First-principles data

Q: What does r²SCAN give for BaTe (space group Pm-3m) (at 1.5 GPa)?
A: The cell volume per atom is 37 Å³ per atom.
In experiments on BaTe (Fm-3m) at ambient pressure, the volume is 42.62 Å³/atom (diffraction).

Q: What does LDA give for Si3Ge2Sn (space group No. 119) (-2.4% uniaxial strain along [001])?
A: The cell volume per atom is 22 Å³ per atom.